Crystal  Space group  System  Functional  Remark  Result  lab value
Ba<sub>2</sub>Fe<sub>6</sub>O<sub>11</sub>  No. 146  -  r2SCAN+U  -  formation energy from the elements -1.98 eV/atom  -
CoReCl6  P-6  -  r2SCAN+U+rVV10  -  formation energy from the elements -0.83 eV/atom  -
AlH<sub>3</sub>TeO<sub>6</sub>  No. 1  -  r2SCAN+rVV10  -  magnetic moment per atom 0.00 μB/atom  -
LaLuF<sub>6</sub>  No. 5  -  DFT (r2SCAN)  -  magnetic moment per atom 0.00 μB/atom  -
FeCl<sub>3</sub>  No. 15  -  r2SCAN+U+rVV10  -  mass density 2.81 g/cm³  FeCl3 (hexagonal, R-3): density 2.9 g/cm³ (298 K)
LiOsBrF5  P4/n  -  DFT (r2SCAN)  -  magnetic moment per atom 0.00 μB/atom  -
ordered Rb<sub>0.5</sub>K<sub>1.5</sub>S  No. 115  -  DFT (r2SCAN)  -  formation energy from the elements -1.24 eV/atom  -
VHPO<sub>4</sub>  No. 36  -  r2SCAN+U  -  formation energy from the elements -2.17 eV/atom  -
CaMg2Sb2  P-3m1  -  hybrid DFT (HSE06)  -  mean atomic volume 28.5 Å³/atom  volume 28.51 Å³/atom (diffraction)
HfZr<sub>2</sub>Se<sub>4</sub>S<sub>2</sub>  No. 156  -  r2SCAN+rVV10  -  magnetic moment per atom 0.00 μB/atom  -
cubic BiF<sub>3</sub>  -  -  DFT (PBE)  -  magnetic moment per atom 0.00 μB/atom  -
Ga<sub>3</sub>Se<sub>2</sub>S  No. 156  -  hybrid DFT (HSE06)  -  computed lowest direct bandgap 2.17 eV  -
LiMnSi<sub>2</sub>O<sub>6</sub>  No. 64  bands: r2scan  constrained RPA (on r2SCAN's bands without spin)  -  on-site Coulomb repulsion U in the frontier d bands from constrained RPA 5.2 eV; intra-atomic exchange parameter J<sub>cRPA</sub> for the frontier d states 0.47 eV; correlation strength U/W of the frontier d bands from constrained RPA 4.12; energy cost of moving an electron between two ions divided by the hopping broadening of its orbitals 14.47  -
Pb<sub>3</sub>Cr<sub>2</sub>(PO<sub>4</sub>)<sub>4</sub>  No. 14  -  r2SCAN+U  -  mass density 5.47 g/cm³; energy above the convex hull of competing phases -26 meV per atom  -
TlNiCl3  R-3m  -  r2SCAN+U+rVV10  -  mean atomic volume 23.0 Å³/atom  -
NaVI<sub>3</sub>  No. 161  -  r2SCAN+U+rVV10  -  maximum magnetic moment on an individual atom 2.71 μ_B; spontaneous magnetization 0.21 T; energy change from FM to the most stable non-FM ordering 1.5 meV per magnetic atom  -
LiLa<sub>4</sub>CoO<sub>8</sub>  No. 65  -  PBEsol+DMFT at 600 K, paramagnetic  -  largest equal-time local moment ⟨m_z²⟩^(1/2) from dynamical mean-field theory (DMFT) 2.14 μ_B; maximum persistent local magnetic moment along one axis in the paramagnetic state (DMFT) 2.0 μ_B; paramagnetic bandgap E<sub>g</sub> calculated with DMFT 1.5 eV  -
GdBe2GeSi  I4mm  -  DFT (r2SCAN)  -  magnetic moment per atom 0.00 μB/atom  -
Zr4TcB2As  I4/mcm  -  the RPA on formation and cohesion (on PBEsol's orbitals)  from hcp Zr and grey As  RPA energy of formation ΔE<sub>f</sub> -0.89 eV/atom  -
PbTa2S3  P-3m1  -  r2SCAN+rVV10  -  magnetic moment per atom 0.00 μB/atom  -
TlReOCl<sub>5</sub>  No. 9  -  r2SCAN+rVV10  -  maximum altermagnetic spin splitting 0.32 eV; average altermagnetic (AM) splitting of opposite-spin bands 0.039 eV; energy gain of the most stable altermagnetic configuration over the lowest non-altermagnetic one 0.0 meV per magnetic atom  -
Ru<sub>2</sub>AlB<sub>2</sub>  No. 65  -  DFT (PBE)  -  mass density 7.80 g/cm³; energy above the convex hull of competing phases 110 meV per atom; atomization energy per atom 6.24 eV/atom; DOS at the Fermi level 0.34 per eV per atom  -
CaFe<sub>2</sub>S<sub>4</sub>  No. 66  -  r2SCAN linear response  -  magnon bandwidth from linear-response theory 212 meV; linear-response Curie–Weiss temperature Θ<sub>CW</sub> -1915 K; magnon velocity from linear response 101.0 km/s  -
Cs<sub>6</sub>PtTe<sub>2</sub>  No. 225  -  DFT (PBE)  -  mass density 4.58 g/cm³; energy above the convex hull of competing phases 124 meV per atom; atomization energy per atom 2.21 eV/atom  -
LaNi2P2  P4/nmm  -  DFT (r2SCAN)  -  magnetic moment per atom 0.00 μB/atom  -
CsPb  No. 137  -  DFT (r2SCAN)  -  formation energy from the elements -0.39 eV/atom  -
GaPH<sub>3</sub>Cl<sub>3</sub>  No. 186  -  r2SCAN+D4  -  mean atomic volume 20.9 Å³/atom  -
LiFe<sub>2</sub>F<sub>5</sub>  No. 70  -  r2SCAN+U  -  mass density 3.26 g/cm³  -
FrCaI<sub>3</sub>  No. 62  -  r2SCAN+rVV10  -  computed band gap 3.95 eV  -
Rb<sub>3</sub>CrMn<sub>2</sub>P<sub>3</sub>  No. 12  -  r2SCAN+rVV10  -  mass density 3.93 g/cm³; atomization energy per atom 3.21 eV/atom; DOS at the Fermi level 0.194 per eV per atom  -
Cs<sub>2</sub>AgBr<sub>4</sub>  No. 139  -  r2SCAN+rVV10  -  magnetic moment per atom 0.00 μB/atom  -
RbCuFeF<sub>7</sub>  No. 99  -  DFT (r2SCAN)  -  maximum magnetic moment on an individual atom 3.88 μ_B; spontaneous magnetization 0.00 T; energy change from FM to the most stable non-FM ordering -213 meV per magnetic atom  -